wurtzite aluminum nitride(11-20) surface (P6_3mc), 6.3 Å film by PBE => calculated E_gap 2.8 eV [measured: bulk AlN (wurtzite, P63mc): band gap = 6.2 eV (300 K, direct)]
BaPd2SbBi(010) surface (Pmm2), 17.1 Å film by r2SCAN => calculated E_gap 0.0 eV
ordered GeSe0.5Te0.5 (Pmc2_1), free-standing 2D crystal, 3 layers by HSE06@PBE (remark: doubtful: the cells may differ in a second way, such as a distortion that only some of them made, so their differences needn't come from the stated change) => calculated E_gap 0.6 eV
marcasite iron(II) disulfide by HSE06 => calculated E_gap 2.1 eV
ordered MoS1.5Se0.5 (Pm), free-standing 2D crystal, 1 layer by HSE06@PBE => calculated E_gap 2.3 eV [measured: MoS1.5Se0.5 (alloy, P63/mmc): optical gap = 1.79 eV (1 layer, photoluminescence)]
Ge2Bi3SbTe8 (Pm), sheet, 1 layer by LDA => calculated E_gap 0.9 eV
CsK (Pm-3m) by SCAN => calculated E_gap 0.0 eV
In3AlN4 (Pm) by PBE0@PBE => calculated E_gap 1.9 eV
InGa3AlBP6 (P1) by r2SCAN => calculated E_gap 1.5 eV
NaMo3Se3(0001) surface (P6_3/m), 4.5 Å film by PBE => calculated E_gap 0.0 eV
CaSc2ZrO6(010) surface (P2_1/c), 10.3 Å film by PBEsol => calculated E_gap 3.1 eV
As2S2Se (I4_1md) by GLLB-SC => calculated E_gap 2.9 eV [measured: As2S2Se (amorphous): optical gap = 1.79 eV (298 K, glass; edge at 15% transmission, 0.178 cm thick (absorption about 8 cm-1), optical transmission)]
MgCuAl2, (001) film, about 11 Å thick, with Ga for the outermost Al by PBEsol => calculated E_gap 0.0 eV
AlBN2 (P3m1) by LDA => calculated E_gap 4.2 eV
CuPt-ordered In0.5Ga0.5As(11-20) surface, 4.2 Å film by PBEsol => calculated E_gap 1.6 eV [measured: bulk In0.5Ga0.5As (alloy, F-43m): band gap = 0.75 eV]
LiAlO2 (P41212), (001) surface, 7.8 Å film by PBE0@PBE => calculated E_gap 6.2 eV
GeSiO4 (C2221), (110) surface, 5.0 Å film by HSE06@PBE => calculated E_gap 6.3 eV
InGaAlP3 (P3m1), (11-20) surface, 5.9 Å film by HSE03 => calculated E_gap 1.0 eV
ordered Zr0.5Ti0.5O2 (P2/c) by WC => calculated E_gap 2.7 eV [measured: Zr0.5Ti0.5O2 (alloy, Pbcn): band gap = 3.65 eV (diffuse reflectance at room temperature)]
SnGe2N4 (Pm) by HSE06 => calculated E_gap 2.5 eV
ordered In0.75Ga0.25P (P-43m) by HSE06@PBE => calculated E_gap 1.6 eV [measured: In0.75Ga0.25P (P63mc): band gap = 1.6 eV (nanostructure, 10 K, photoluminescence assigned to band-to-band emission)]
NiZn, film with its surfaces parallel to the (110) planes, about 8 Å thick by BLYP => calculated E_gap 0.0 eV
Sc2AlGaO6 (R3) by rSCAN => calculated E_gap 5.5 eV
YIn2N3(010) surface (Immm), 9.7 Å film by HSEsol => calculated E_gap 1.2 eV
CaCd3 (Pm-3m), (111) surface, 10.5 Å film by revPBE => calculated E_gap 0.0 eV
PtNiZn2, film with its surfaces parallel to the (110) planes, about 9 Å thick ({101} on the underlying tetragonal axes), with Cu for the outermost Ni by r2SCAN => calculated E_gap 0.0 eV
Ca2ZnN2(110) surface (I4/mmm), 10.0 Å film by r2SCAN => calculated E_gap 1.2 eV [measured: bulk Ca2ZnN2 (crystalline Ca2ZnN2, I4/mmm): band gap = 1.6 eV (powder)]
ordered Sn0.5Ge0.5O2 (Cmmm) by SCAN => calculated E_gap 1.6 eV
β-diniobium nitride by LDA => calculated E_gap 0.0 eV [measured: Nb2N (phase not stated): band gap = 0 eV (a metal, no gap)]
ordered Cd0.5Zn0.5Se(11-20) surface (R3m), 6.3 Å film by HSE06@PBE => calculated E_gap 2.5 eV [measured: bulk Cd0.5Zn0.5Se (alloy, F-43m): band gap = 2.1 eV (experimental value quoted from Adachi's 2009 compilation)]
defect stannite zinc indium selenide(101) surface (I-42m), 10.5 Å film by HSE06@PBE => calculated E_gap 1.8 eV [measured: ZnIn2Se4 (I-42m): band gap = 1.82 eV (film, 293 K, optical absorption)]
tetragonal SrC2 (I4/mmm), (110) surface, 5.8 Å film by r2SCAN => calculated E_gap 2.3 eV